Simulation summary

Task: estimate the rSCAN result for Mn2P2S3Se3 (Cm) (ε_biax = -1.5% in the (001) plane).
Answer: calculated electronic band gap 1.3 eV

Q: What does GGA-PBEsol give for TiPt3Si3Ge (Pm) (under uniaxial strain of +1% in the [010] direction)?
A: The d_max from Ti to its first coordination shell is 2.952 angstrom and the average transverse strain is -0.344 %.

Task: estimate the r²SCAN result for LaGdV2O6 (P4/mmm) (remark: not the ground state; doubtful: it includes the strain energy of another functional's geometry).
Answer: formation energy -3.1 eV per atom

Task: estimate the GGA-PBEsol result for BaZnF4 (Cmc21) (under uniaxial strain of +1% in the [100] direction).
Answer: min. optical phonon freq. at Γ (imag. as negative) 49.74 cm-1, direction-averaged optical dielectric constant 2.571 and directionally averaged long-wavelength refractive index 1.603
When unstrained BaZnF4 (Cmc21) is measured, the refractive index is 1.499 (at 1060 nm, least principal value).

Q: What does PBE+D3(BJ) give for enargite Cu3AsS4?
A: The volume is 18 Å^3/atom.
Measurements on Cu3AsS4 (Pmn21) find a volume of 18.27 Å³/atom (diffraction).

Q: What does DFT-LDA give for β-MoGe2 (I4/mmm) (-0.5% biaxial strain in the (001) plane)?
A: The density of states within about 0.2 eV of the Fermi energy is 0.259 states/eV per atom and the mean Fermi speed is 4.069 10⁵ m/s.

Task: estimate the GGA-PBEsol result for WSnS2Te2 (Imm2).
Answer: a 7.019 angstrom, cell length b 8.298 angstrom, cell length c 11.37 angstrom, ρ 6.236 g/cm³, nearest-neighbor distance averaged over all atoms 2.553 angstrom and shortest bond length from Sn to its first coordination sphere 2.625 angstrom

Task: estimate the GGA-PBEsol result for GaAlB2N4 (Cm).
Answer: volume 8 Å^3/atom

Task: estimate the PBE+U result for Eu2AgGa10Si2 (P4/nbm).
Answer: largest local magnetic moment (spin contribution) 6.730 μ_B

Q: What does DFT-LDA give for BN (Fmm2) (remark: doubtful: it includes the strain energy of another functional's geometry)?
A: The E − E(P63/mmc) is 0.18 meV per atom.

Task: estimate the GGA-PBEsol result for NiSi2 (Fm-3m) (ε_biax = +1% in the (001) plane).
Answer: ρ 4.820 g/cm³, nearest-neighbor distance averaged over all atoms 2.343 angstrom, shortest bond length from Si to its first coordination sphere 2.343 angstrom, d_max from Si to its first coordination shell 2.343 angstrom and εzz (z normal to the (001) plane) -1.441 %
Measurements on unstrained NiSi2 (cubic, Fm-3m) find a density of 4.8 g/cm³ (calculated from X-ray lattice constants).

Task: estimate the GGA-PBEsol result for MnO2 (I41/amd) (remark: not the ground state).
Answer: calculated electronic band gap 0.0 eV
When MnO2 (β) is measured, the band gap is 0.26 eV (thermal gap from intrinsic conduction, intrinsic conductivity vs temperature).

Q: What does GW (G0W0@PBEsol) give for WMoS2Te2 (Cm) (+1.5% biaxial strain parallel to (100), zero out-of-plane strain)?
A: The calculated Eg^dir is 1.346 eV.

Task: estimate the GW (G0W0@LDA) result for WMoS3Se (P3m1) (ε_biax = -0.8% in the (0001) plane) (remark: doubtful).
Answer: calculated electronic band gap 1.2 eV

Task: estimate the LAK result for BiO2 (P42/mnm) (at 8 GPa).
Answer: calculated electronic band gap 0.0 eV
In the lab, BiO2 (C2/c) at ambient pressure shows a band gap of 2.0 eV (powder).

Task: estimate the GGA-PBEsol result for V6As5P (P-62m) (at 1.5 GPa).
Answer: a 5.517 angstrom, cell length c 6.474 angstrom, ρ 6.920 g/cm³, nearest-neighbor distance averaged over all atoms 2.414 angstrom, shortest bond length from V to its first coordination sphere 2.383 angstrom and d_max from V to its first coordination shell 2.491 angstrom

Task: estimate the GLLB-SC result for 3C-SiC (+3% biaxial strain parallel to (111), zero out-of-plane strain).
Answer: average electron effective mass 0.31 m_0
Measurements on unstrained SiC (zincblende, F-43m) find an electron mass of 0.31 m_e.

Task: estimate the PET-OMat-S (machine-learned potential) result for TaWSe2Te2 (P3m1) (remark: doubtful: it includes the strain energy of another functional's geometry).
Answer: formation energy -0.4 eV per atom

Task: estimate the PBE0@PBE result for YGaAl2N4 (P-42m).
Answer: calculated Eg^dir 4.444 eV

Q: What does GGA-PBEsol give for LiCuO2 (R-3m) (remark: not the ground state)?
A: The magnetic moment per atom is 0.5 μB/atom.

Q: What does GLLB-SC give for InAlP2 (P-4m2) (-3% uniaxial strain along [001], other dimensions held) (remark: doubtful)?
A: The average electron effective mass is 0.32 m_0.

Q: What does GGA-PBE give for LaCo3As3 (P63/mmc)?
A: The largest local magnetic moment (spin contribution) is 0.000 μ_B.

Task: estimate the r²SCAN result for Ta2W2Mo (Fmm2).
Answer: density of states within about 0.2 eV of the Fermi energy 0.543 states/eV per atom

Q: What does SevenNet-0 (machine-learned potential) give for HfSiO4 (I-4) (cell parameters taken from GeSiO4)?
A: The stiffness matrix element C11 is 32.84 GPa, the stiffness matrix element C12 is 4.89 GPa, the stiffness matrix element C13 is 14.08 GPa, the stiffness matrix element C33 is 19.51 GPa and the stiffness matrix element C44 is -7.18 GPa.

Q: What does rev-vdW-DF2 give for SiSe2 (P63/mmc)?
A: The volume is 20 Å^3/atom.
Measurements on SiSe2 (Ibam) find a volume of 28.28 Å³/atom (diffraction).

Q: What does SCAN give for InS (P63mc)?
A: The E − E(Pnnm) is 308.2 meV per atom.

Q: What does GGA-PBEsol give for Ba3In2O5F2 (I4/mmm)?
A: The min. optical phonon freq. at Γ (imag. as negative) is 39.93 cm-1.

Task: estimate the PET-OMat-S (machine-learned potential) result for SnPb2Si3Ge6 (P31m) (-2.4% biaxial strain parallel to (0001), zero out-of-plane strain).
Answer: min. optical phonon freq. at Γ (imag. as negative) 18.03 cm-1

Q: What does RPBE give for HfN (P63/mmc) (started as P63/mmc)?
A: The density of states within about 0.2 eV of the Fermi energy is 0.261 states/eV per atom and the mean Fermi speed is 5.000 10⁵ m/s.

Task: estimate the r²SCAN result for Ir2GeSi (Pmn21) (-3% uniaxial strain along [100]).
Answer: density of states within about 0.2 eV of the Fermi energy 0.385 states/eV per atom

Q: What does GGA-PBEsol give for YTaO4 (Pmma)?
A: The ρ is 4.220 g/cm³ and the nearest-neighbor distance averaged over all atoms is 1.941 angstrom.
As measured, YTaO4 (phase not stated) has a density of 7.5 g/cm³ (Nb-activated phosphor).

Task: estimate the GGA-PBE result for PbSi4Ge5 (I-4m2).
Answer: stiffness matrix element C44 48.08 GPa, Poisson's ratio (Voigt–Reuss–Hill average) 0.230, longitudinal sound velocity vl (polycrystalline) 4.938 km/s, transverse sound velocity vt of the polycrystalline aggregate 2.924 km/s and elastic Debye temperature θD 334.9 K